Formula & Space group & Case & Functional & Volume per atom [Å3/atom] & measured \\
\hline
Ca4BiTeSBr & I-4m2 & - & DFT (PBEsol) & 28.8 & - \\
orthorhombic Mo$_{2}$CSi & Imm2, No. 44 & - & DFT (PBEsol) & 11.8 & - \\
orthorhombic La$_{4}$BiSbO$_{4}$ & Cmmm, No. 65 & - & HSE06 hybrid DFT & 23.2 & - \\
monoclinic GaAl$_{3}$P$_{3}$Sb & Cm, No. 8 & - & MS-B86bl & 22.9 & - \\
monoclinic AgCNS & - & pressure: 12 GPa & r2SCAN meta-GGA & 13.9 & AgCNS (C2/c) at ambient pressure: volume = 18.00 Å³/atom (293 K, diffraction) \\
tetragonal La$_{5}$Cu & P4/mmm, No. 123 & - & AM05 & 30.5 & - \\
tetragonal Sn$_{4}$CdTe$_{5}$ & I4/m, No. 87 & - & HISS & 31.1 & - \\
trigonal Zr$_{4}$CN$_{3}$ & P-3m1, No. 164 & - & DFT (PBEsol) & 12.0 & - \\